Computed values

orthorhombic ZnGeN2 (Pna21, orthorhombic) (-1.2% biaxial strain in the (010) plane) was studied in HSE06@PBE, where its calculated smallest direct gap equals 3.106 eV. In the lab, unstrained ZnGeN2 (Pna21) shows a band gap of 3.4 eV (direct).

Within HSEsol, PbCdSeTe (R3m, rhombohedral) is found to have a calculated smallest direct gap of 1.238 eV.

Within HSE06@PBE, La2YLuO6 (P3m1, trigonal) is found to have a calculated smallest direct gap of 6.123 eV.

Ba2AlTaO6 (Fm-3m, cubic) was studied in AM05, where its calculated smallest direct gap equals 3.563 eV.

Within PBE0@PBE, HfGeSi2O8 (Pm) (+1.5% biaxial strain in the (010) plane) is found to have a calculated smallest direct gap of 4.481 eV.

Within PBE, HfO2 (P42/nmc) is found to have a calculated smallest direct gap of 4.791 eV. In experiments on HfO2 (phase not stated), the smallest direct gap is 5.9 eV.

KTaO3 (Pm-3m, cubic) (-1.5% uniaxial strain along [111]) was studied in GW (G0W0 from PBE), where its calculated smallest direct gap equals 3.965 eV. Measurements on unstrained KTaO3 (Pm-3m) find a smallest direct gap of 4.35 eV (single crystal, spectroscopic ellipsometry).

NaSr2O6I (Fm-3m) was studied in PBEsol, where its calculated smallest direct gap equals 2.615 eV.

Mg5Cd2O7 (C2/m, monoclinic) was studied in HSE06, where its calculated smallest direct gap equals 4.061 eV.

Ga2InN3 (P-3m1, trigonal) (-1% uniaxial strain along [11-20]) was studied in HSE06@PBE, where its calculated smallest direct gap equals 2.088 eV.

An ultrathin sheet of Bi2S3 (+3% uniaxial strain along a shortest lattice vector) was studied in GLLB-SC, where its calculated smallest direct gap equals 2.397 eV.

Within r2SCAN+D3(BJ), In2PAs (P-4m2) (-1% biaxial strain in the (100) plane) is found to have a calculated smallest direct gap of 0.730 eV.

Within mBJ, ZrGe2N4 (R3m, rhombohedral) is found to have a calculated smallest direct gap of 1.760 eV.

Within PBE0@PBE, GeSiO4 (Cmmm, orthorhombic) (+1.2% uniaxial strain along [001]) is found to have a calculated smallest direct gap of 5.749 eV.

YIn7N8 (Cmmm, orthorhombic) (on the lattice of YSc7N8) was studied in PBEsol, where its calculated smallest direct gap equals 0.670 eV.

zinc blende SnC was studied in HSE06, where its calculated smallest direct gap equals 1.465 eV.